LaAu4Pd [F-43m] / DFT-r2SCAN / volume 20.0 Å³ per atom
Mg3ZnNi2In3 [P-62m] / DFT-PBEsol (remark: without LO-TO splitting) / highest zone-center phonon 286 cm⁻¹
RbScTe2 [R-3m], +1% uniaxial strain along [1-100], other dimensions held / DFT-PBEsol / lowest optical phonon at the zone centre (negative if imaginary) 65.96 cm⁻¹
Sc8Zr2ZnHg [I4/mmm], -1% uniaxial strain along [110] / DFT-PBEsol / density of states within about 0.4 eV of the Fermi level 1.343 states/eV per atom / energy relative to the unstrained cell 0.512 meV/atom / uniaxial stress, positive in tension -0.808 GPa
manganese aluminum [P4/mmm], at 10 GPa / DFT-PBEsol / change in volume -5.242 %
CuSnS3 [R-3], -1.5% uniaxial strain along [0001] / r2SCAN+D3(BJ) / volume 20.5 Å³ per atom
In2Al3GaAs4P2 [Cm], at 2 GPa / DFT-HSE06 / lattice constant a 21.02 Å / lattice constant b 4.027 Å / lattice constant c 6.972 Å / density 4.425 g/cm³ / mean distance to the nearest neighbour 2.445 Å / shortest distance from P to its first shell of neighbours 2.423 Å
Zr4CN [Cmmm], +2% biaxial strain in the (010) plane / TPSS / volume 17.1 Å³ per atom
rock-salt SrS [Fm-3m] / PET-OMat-S+D3(BJ) (machine-learned potential) / mean lattice thermal conductivity at 300 K 13.50 W/(m K) / mean lattice thermal conductivity at 300 K with a single isotope of each element 13.62 W/(m K)
Y3NiIn2Al3 [P-62m] / optB86b-vdW / density of states within about 0.2 eV of the Fermi level 0.361 states/eV per atom
AgInGa4Te3SSe4 [Cm] / SevenNet-0 (machine-learned potential) / bulk modulus 29 GPa
Ba2PtZnN [P4/mmm] / DFT (LDA) / lowest optical phonon at the zone centre (negative if imaginary) 43.25 cm⁻¹
HgGa4Sb4Te [R3m], +1% uniaxial strain along [11-20] / DFT-HSE06 / theoretical smallest direct gap 0.430 eV / energy relative to the unstrained cell 0.742 meV/atom / uniaxial stress, positive in tension 0.791 GPa
GeSi2 [P-3m1] / DFT-r2SCAN / volume 20.9 Å³ per atom
Mg4IrRhGe2 [P-6m2] / MACE-MPA-0 (machine-learned potential) / shear modulus (Hill average) 48.65 GPa / Young's modulus (Hill average) 124.6 GPa / elastic constant C11 170.7 GPa / elastic constant C12 95.01 GPa / elastic constant C13 40.99 GPa / elastic constant C33 164.0 GPa
Mg3Zr [P4/mmm] / r2SCAN+rVV10 / density of states within about 0.2 eV of the Fermi level 0.583 states/eV per atom / mean Fermi velocity 5.210 10⁵ m/s
Mo5Sn [P2/m] / DFT-r2SCAN / density of states within about 0.4 eV of the Fermi level 0.802 states/eV per atom / highest zone-centre vibration of the computed cell 270.4 cm⁻¹
In5N4As [Imm2] / r2SCAN+rVV10 / formation energy -0.08 eV per atom
CaScZn4 [Pmmm], +2% biaxial strain in the (001) plane / r2SCAN+D3(BJ) / volume 18.9 Å³ per atom
BaY2S2Se2 [Cccm], on the lattice of BaIn2S2Se2 / DFT-HSE06 / theoretical smallest direct gap 2.870 eV
TiV2Ru [F-43m] / DFT-HSE06 / density of states within about 0.2 eV of the Fermi level 0.936 states/eV per atom / mean Fermi velocity 4.522 10⁵ m/s
wurtzite indium monophosphide / DD-PBE0 / theoretical smallest direct gap 1.244 eV; vs experimental value: InP (P63mc): band gap = 1.42 eV (nanostructure, 300 K, photoluminescence)
VPbO2 [R-3m], +3% uniaxial strain along [1-100], other dimensions held / DFT (LDA) / theoretical band gap 0.00 eV
YIn2BiSeS3 [Pm] / DFT-PBEsol / shear modulus (Hill average) 22.45 GPa / Young's modulus (Hill average) 57.16 GPa / Poisson's ratio (Hill average) 0.273 / longitudinal speed of sound in a polycrystal 3.562 km/s / transverse speed of sound in a polycrystal 1.991 km/s / elastic Debye temperature 223.4 K
Au2GaAlSe4 [I-42m] / rMS-RPBEl / volume 24.8 Å³ per atom
SnGe3Pb8 [P3m1] / TASK / density of states within about 0.4 eV of the Fermi level 0.201 states/eV per atom
Au2AgIn [I-4m2] / r2SCAN+rVV10 / theoretical band gap 0.00 eV
Ta5NbN10 [Amm2] / DFT-HSE06 / highest zone-centre vibration of the computed cell 903.0 cm⁻¹ / energy of mixing from Ta3N5 and Nb3N5 in the Cmcm structure 2.431 meV/atom
Ga2AlN3 [I-4m2] / DFT-PBEsol / lowest optical phonon at the zone centre (negative if imaginary) 172.4 cm⁻¹ / mean lattice thermal conductivity at 300 K 115.8 W/(m K) / lattice thermal conductivity across the c axis at 300 K 133.5 W/(m K) / mean lattice thermal conductivity at 300 K with a single isotope of each element 126.3 W/(m K)
Ta2Zr [C2/m] / DFT-HSE06 / volume 19.9 Å³ per atom
zinc metasilicate ilmenite / r2SCAN-L / theoretical band gap 4.13 eV
PdO2 [P-3m1] / PET-MAD-S 1.6+D3(BJ) (machine-learned potential) / elastic constant C44 25.44 GPa / Poisson's ratio (Hill average) 0.243